Formula & Symmetry & System & Theory & V/N [Å3/atom] & observed \\
\hline
monoclinic ordered IrGe0.25Si0.75 & Pm & - & PET-OMat-S (machine-learned potential) & 14.9 & - \\
B19 MoIr & - & -2% uniaxial strain parallel to [010] & DFT-r2SCAN & 14.6 & unstrained MoIr (Pmma): volume = 14.64 Å³/atom (diffraction) \\
TaNbTe8 & P422 & - & DFT-PBE & 31.1 & - \\
brookite TiO2 & - & +3% uniaxial strain parallel to [010] & PET-OMAD-S+D3(BJ) (machine-learned potential) & 10.5 & unstrained TiO2 (Pbca): volume = 10.72 Å³/atom (diffraction) \\